{"compound": "In3Y4BN8", "space_group": "No. 156", "method": "PET-OMAD-S (machine-learned potential)", "E_form [eV atom⁻¹]": -0.69}
{"compound": "AgInTe2", "space_group": "No. 38", "method": "DFT (PBEsol)", "E_form [eV atom⁻¹]": -0.16, "lab value": "AgInTe2 (I-42d): formation enthalpy -115 kJ/mol, or -0.298 eV per atom (at 298 K, by electromotive force measurements)"}
{"compound": "TiCoGe", "space_group": "No. 194", "method": "TM", "E_form [eV atom⁻¹]": -0.64}
{"compound": "RbLiCuP", "space_group": "No. 11", "method": "DFT (PBEsol)", "E_form [eV atom⁻¹]": -0.39}